Calculated properties

ScInAl2N4(11-20) surface (P3m1, no. 156) (6.6 Å film) was studied in LDA, where its calculated smallest valence-to-conduction band gap at the same k-point equals 1.577 eV.
Within HISS, Pb3CdSSe3(010) surface (Cm, no. 8) (8.4 Å film) is found to have a calculated band gap of 2.3 eV.
Within rVV10, the point defect Sb_S (site 1 of 3) in In5Ga3Se5S3 (P3m1, no. 156) (1 in 9) is found to have a calculated gap between the highest occupied and lowest unoccupied levels of 0.000 eV.
Mo3ReS4Se4 (P3m1, no. 156) was studied in r2SCAN, where its near-Fermi-level density of states (DOS, window half-width ≈ 0.4 eV) equals 0.329 states/eV per atom.
Ca3Mg2Ga4(110) surface (C2/m, no. 12) (12.4 Å film) was studied in BEEF-vdW, where its near-Fermi-level density of states (DOS, window half-width ≈ 0.2 eV) equals 0.687 states/eV per atom.
A neutral Zr vacancy (site 2 of 5) in Mg3HfZr12 (P4/mmm) (32-atom cell, from the pure elements) was studied in r2SCAN+D3(BJ)-ATM, where its formation enthalpy equals 2.6 eV.
Within TASK, Mg3Y3ZnSi2 (P-62m) is found to have a near-Fermi-level density of states (DOS, window half-width ≈ 0.4 eV) of 0.375 states/eV per atom.
MgCd2HgTe4 (Pm, no. 6) was studied in HSE06, where its calculated maximum bandgap in the neighbourhood of the Fermi energy equals 1.283 eV and its calculated gap between the highest occupied and lowest unoccupied levels equals 1.283 eV.
Within HSE06, CdHgZn2Te4(010) surface (Cm, no. 8) (6.6 Å film) is found to have a surface energy σ of 0.2 J/m^2.
When undoped LaVO4 (monoclinic monazite, P21/c) is measured, the band gap is 3.4 eV (powder, 300 K, diffuse reflectance). The point defect Sr_La in t-LaVO4 (1 in 6) was studied in HSE06, where its calculated maximum bandgap in the neighbourhood of the Fermi energy equals 4.283 eV, its calculated gap between the highest occupied and lowest unoccupied levels equals 0.000 eV, its total spin moment per cell equals 1 μB and its maximum site-projected spin moment equals 0.159 μB.
La2Ir4GaSi3 (C222, no. 21) was studied in PBEsol, where its near-Fermi-level density of states (DOS, window half-width ≈ 0.4 eV) equals 0.556 states/eV per atom.
A freestanding sheet of CdBr2 was studied in HSE06, where its calculated maximum bandgap in the neighbourhood of the Fermi energy equals 4.534 eV and its calculated gap between the highest occupied and lowest unoccupied levels equals 4.534 eV.
Within HISS, a (100)-oriented film of Mg2Ru2Sn (about 10 Å thick (on the ordered crystal's own axes), with Cd for the outermost Mg) is found to have a calculated band gap of 0.0 eV.
TiTaSi(101) surface (P4/nmm, no. 129) (9.6 Å film) was studied in MVS, where its near-Fermi-level density of states (DOS, window half-width ≈ 0.2 eV) equals 0.846 states/eV per atom.
Within PET-OMat-S (machine-learned potential), Pt6Pd5Ga (Immm, no. 71) (remark: without LO-TO splitting) is found to have a highest Γ-point phonon frequency of 198 1/cm.
Within HSE06, Mg4Cd2Y3Ag3 (Imm2, no. 44) is found to have a mean atomic volume of 22 Å^3/atom.